vdW-DF3-opt2 run on CaGaSc (space group P4/nmm) finished: near-Fermi-level density of states (DOS, window half-width ≈ 0.2 eV) = 0.686 states/eV per atom
DFT (r2SCAN) run on LiH (space group R3m) (remark: without LO-TO splitting) finished: maximum zone-center phonon frequency (no LO-TO splitting) = 1160 1/cm; vs expt.: LiH (Fm-3m): highest zone-centre phonon 592 cm⁻¹ (zone-centre TO phonon)
GAM run on PbSe4Sr3 (space group Pmmm) (remark: doubtful: it includes the strain energy of another functional's geometry) finished: ΔE_f = -1.4 eV atom⁻¹
HISS+SOC run on Bi2Li2O2SSe (space group P4mm) finished: computed minimum direct band gap = 2.350 eV
PBEsol+D3(BJ) run on CGePb2 (space group R3m) finished: near-Fermi-level density of states (DOS, window half-width ≈ 0.2 eV) = 0.235 states/eV per atom
DFT-PBEsol run on CNbZr2 (space group Cmcm), +3% equibiaxial strain in (010) finished: near-Fermi-level density of states (DOS, window half-width ≈ 0.2 eV) = 0.978 states/eV per atom, energy difference ΔE with respect to the unstrained lattice = 25.83 meV/atom, mean in-plane stress σ_∥ (positive = tensile) = 7.840 GPa
DFT-PBEsol run on CuGaNi2 (space group P4/mmm) finished: near-Fermi-level density of states (DOS, window half-width ≈ 0.2 eV) = 0.319 states/eV per atom
DFT-PBEsol run on Cu2PtZr (space group P4/mmm) finished: ΔE_f = -0.3 eV atom⁻¹
WC run on Au2In (space group Fd-3m) (remark: without LO-TO splitting) finished: maximum zone-center phonon frequency (no LO-TO splitting) = 231 1/cm
GFN1-xTB (tight binding) run on AlP (space group P42/mnm) finished: frequency of the lowest Γ-point optical mode (negative values denote imaginary frequencies) = 46.27 1/cm
optB88-vdW run on D022 NbAl3 (space group I4/mmm) finished: near-Fermi-level density of states (DOS, window half-width ≈ 0.2 eV) = 0.163 states/eV per atom, average v_F = 2.835 10⁵ m/s
DFT (r2SCAN) run on CdPb4STe4 (space group R3m), shear strain of +2.4% between the [11-20] and [1-100] directions finished: energy difference ΔE with respect to the unstrained lattice = 0.751 meV/atom, shearing stress (τ) = 0.315 GPa
DFT-PBEsol run on Pb3HgTe4 (space group R3m) finished: hole effective mass (harmonic mean over directions) = 0.402 mₑ
r2SCAN+rVV10+SOC run on MoS8WZn2 (space group P2) finished: ΔE_mix vs. P2/c ZnMoS4 and P2/c ZnWS4 = -0.111 meV/atom
OFR2 run on CSi4 (space group C2/m) finished: computed band gap E_g = 0.0 eV; vs expt.: Si0.8C0.2 (alloy, amorphous): band gap 2.0 eV (film, plasma-deposited from SiH4 and C2H4)
r2SCAN+rVV10 run on CoSF (space group P3m1), on the lattice of IrSF finished: frequency of the lowest Γ-point optical mode (negative values denote imaginary frequencies) = 204.7 1/cm
DFT-PBEsol run on F6KLiZr (space group P312) finished: incompressibility = 26 GPa
MS0 run on PTeTi (space group Immm) finished: ΔE_f = -0.8 eV atom⁻¹
DFT (r2SCAN) run on AuMg3N (space group Pm-3m) finished: electron-phonon coupling constant λ = 0.324, electronic mean free path ℓ at 300 K = 13.70 nm
PBEsol+D4 run on BrCl (space group Cmcm), +1% equibiaxial strain in (100) (remark: doubtful: it relaxed to a cell whose proportions differ from the given one's by over 8%) finished: frequency of the lowest Γ-point optical mode (negative values denote imaginary frequencies) = 44.61 1/cm
r2SCAN+rVV10 run on CCr2LaSi2 (space group P4/mmm), uniaxial strain ε = -0.5% along [001] finished: near-Fermi-level density of states (DOS, window half-width ≈ 0.2 eV) = 0.556 states/eV per atom, energy difference ΔE with respect to the unstrained lattice = 0.297 meV/atom, σ_uniaxial (tensile > 0) = -1.354 GPa
PET-OMat-S (machine-learned potential) run on cubic BaSi2 (remark: without LO-TO splitting) finished: maximum zone-center phonon frequency (no LO-TO splitting) = 329 1/cm; vs expt.: BaSi2 (orthorhombic, Pnma): highest zone-centre phonon 486 cm⁻¹ (film, Raman microscopy)
DFT (r2SCAN) run on IrPtRh2 (space group I4/mmm) finished: ΔE_f = 0.0 eV atom⁻¹
PET-OMat-S (machine-learned potential) run on Ni3Se4V (space group P-43m) finished: cell volume per atom = 20 Å³/atom
DFT (r2SCAN) run on AgInTe2 (space group I-42m) finished: static k value = 11; vs expt.: AgInTe2 (I-42d): static permittivity 16.1 (298 K)
mBEEF run on MoP4TaW2 (space group P-6m2) finished: cell volume per atom = 14 Å³/atom
PET-OMAD-S (machine-learned potential) run on Ca6SSe3Te2 (space group C2/m) finished: frequency of the lowest Γ-point optical mode (negative values denote imaginary frequencies) = 58.37 1/cm, average κ_L at 300 K = 4.636 W/(m K), average lattice thermal conductivity of the isotopically pure crystal at 300 K = 4.726 W/(m K)
DFT-PBEsol run on Cu3S (space group Cmcm) finished: cell volume per atom = 13 Å³/atom
vdW-DF3-opt2 run on CrF6 (space group R-3) finished: computed band gap E_g = 1.9 eV
r2SCAN+D4 run on Ga3InPSb3 (space group Amm2), cell parameters taken from InGa3PAs3 finished: computed band gap E_g = 0.0 eV
MS0 run on HgMn4S2Te3 (space group R3m), on the lattice of HgZn4S2Te3 finished: computed band gap E_g = 0.0 eV
PET-OMat-S (machine-learned potential) run on PdCu2Al (space group F-43m) finished: cell volume per atom = 13 Å³/atom